First-principles data

| compound | space group | theory | compression modulus [GPa] | experiment |
|---|---|---|---|---|
| Sc2Ti3N6 | C2/m, No. 12 | r²SCAN | 211 | - |
| ThSb | Fm-3m | r2SCAN+rVV10 | 87 | bulk modulus 84 GPa (high-pressure X-ray diffraction) |
| BiAl3Te3 | R-3m, No. 166 | r2SCAN+rVV10 | 21 | - |
| Ba2LaTaO6 | C2/m | r²SCAN | 131 | - |
| Ga2Ti7O6 | C2/m, No. 12 | r²SCAN | 179 | - |
| Mn4As2HBr | P-4m2 | r²SCAN | 47 | - |
| Re2OsC | P63mc, No. 186 | r²SCAN | 417 | - |
| B3 BeS | - | r2SCAN+rVV10 | 99 | bulk modulus 105 GPa |
| alpha-Mn3O4 | - | r2SCAN+U | 142 | bulk modulus 137.4 GPa |
| V2AsSe | P-6m2, No. 187 | r²SCAN | 90 | - |
| Nb2NiAl3 | P63/mmc, No. 194 | r²SCAN | 169 | - |
| Sr4Ru2WO12 | R-3, No. 148 | r²SCAN | 125 | - |
| ScZrTa3C5 | R3m | r²SCAN | 277 | - |
| Co3O2(BO3) | Pbam, No. 55 | r2SCAN+U | 188 | - |
| TiCrGe | Pnma | r²SCAN | 116 | - |
| NiRhSe4 | Pca21 | r²SCAN | 91 | - |